First-principles data

DFT-PBEsol predicts that CdS (R3m) (+2.25% biaxial strain in the (0001) plane, other dimensions held) (remark: without LO-TO splitting) has a top optical phonon of 278 cm⁻¹. In the lab, CdS (F-43m) shows a highest zone-centre phonon of 246 cm⁻¹ (film, 4.1 nm, 100 K, in situ resonant Raman). PET-OMAD-S (machine-learned potential) gives InAl2P2Sb (P3m1, #156) a bulk modulus of 64 GPa. HISS gives Th2NSbO (P3m1, #156) a computed band gap of 0.3 eV. hybrid DFT (HSE06) predicts that ScInGa2N4 (P2/m, #10) (under uniaxial strain of +3% in the [001] direction) has a computed band gap of 1.8 eV. DFT (LDA) gives omega-niobium metal (P6/mmm, #191) (under uniaxial strain of +3% in the [1-100] direction) a density of states within about 0.2 eV of the Fermi level of 0.926 states/eV per atom, a mean Fermi velocity of 4.535 10⁵ m/s, an energy relative to the unstrained cell of 8.480 meV/atom and a uniaxial stress, positive in tension of 4.668 GPa. DD-PBE0 gives GeSiO4 (P2221) (on the lattice of SnSiO4) a computed smallest direct gap of 8.616 eV. PET-OMAD-S (machine-learned potential) predicts that ZrCu2Ge (Fm-3m, #225) has an elastic constant C11 of 94.55 GPa, an elastic constant C12 of 135.9 GPa and an elastic constant C44 of 1.57 GPa. PET-OMat-S (machine-learned potential) predicts that BaPt2P4 (Immm, #71) has a lowest optical phonon at the zone centre (negative if imaginary) of 63.61 cm⁻¹. DFT (r2SCAN) predicts that AcGaF6 (R-3m, #166) (under 4 GPa) has a volume of 12 Å³ per atom. hybrid DFT (HSE06) gives Ag2ZnSiS2TeSe (P1, #1) a density of 5.039 g/cm³, a mean distance to the nearest neighbour of 2.344 Å, a lattice constant a of 5.557 Å, a lattice constant b of 5.545 Å, a lattice constant c of 7.296 Å and a mean distance from Te to its 4 nearest neighbours of 2.687 Å. SevenNet-0 (machine-learned potential) gives LaCu2InO4 (P-3m1, #164) an elastic constant C44 of 9.03 GPa, a Poisson's ratio (Hill average) of 0.407, a longitudinal speed of sound in a polycrystal of 4.739 km/s, a transverse speed of sound in a polycrystal of 1.875 km/s and an elastic Debye temperature of 248.7 K. DFT (r2SCAN) predicts that LaPt5Al2 (I4/mmm, #139) (remark: without LO-TO splitting) has a top optical phonon of 341 cm⁻¹. hybrid DFT (HSE06) gives La5Si2O12 (C2/m) an energy of formation of -3.1 eV per atom. hybrid DFT (HSE06) predicts that Ga3AlN3As (Pm) (+2.4% biaxial strain in the (001) plane, other dimensions held) has an energy relative to the unstrained cell of 16.32 meV/atom and a mean in-plane stress, positive in tension of 7.655 GPa. DFT (r2SCAN) predicts that φ-AgIn2 (I4/mcm, #140) (remark: doubtful: the k-mesh, or the interpolation on it, may be too coarse) has a lattice constant a of 6.853 Å, a lattice constant c of 5.735 Å, a shortest distance from Ag to its first shell of neighbours of 2.868 Å and a longest distance from Ag to its first shell of neighbours of 2.962 Å. As measured, it has a = 6.869, c = 5.604 Å (tetragonal). hybrid DFT (HSE06) gives KGeTaO5 (C2/c, #15) a computed band gap of 5.0 eV. DFT (LDA) gives Ru4Al3Ge (Im-3m) a bulk modulus of 242 GPa. DFT (r2SCAN) predicts that HgGa2Se2 (R-3m) has an energy of formation of -0.5 eV per atom. SCAN+rVV10 gives HfSn3S4Se4 (P3m1, #156) a volume of 25 Å³ per atom. DFT-PBEsol predicts that TaNb2Si2C5 (P3m1, #156) has an energy of formation of 0.0 eV per atom. DFT-PBEsol gives LiRhSe2 (R3m, #160) (remark: doubtful) a static permittivity of 15. DFT-PBEsol predicts that BeCd4S2Se3 (R3m, #160) has a hole mass (harmonic mean over directions) of 0.258 m_e. rev-vdW-DF2 predicts that Cd4ZnS4Se (R3m, #160) ((0001) biaxial strain, ε = +1.2%) has a volume of 26 Å³ per atom. LC-ωPBE predicts that SnSi2Ge3 (I-4m2, #119) has a computed smallest direct gap of 5.218 eV.